Simulation summary

Compound & Space group & measured & Functional & Remark & Cell volume per atom [Å³/atom] \\
\hline
B2 CoFe & - & volume = 11.66 Å³/atom (diffraction) & PBE & - & 11.5 \\
rocksalt cesium bromide & Fm$\bar{3}$m & - & LAK & - & 48.2 \\
Ta$_{2}$Zr$_{3}$ & P3m1 & - & EAM (force field) & doubtful: it relaxed to a cell whose proportions differ from the given one's by over 8% & 21.1 \\
WTa$_{2}$HfC$_{4}$ & R3m & - & PBEsol & - & 11.0 \\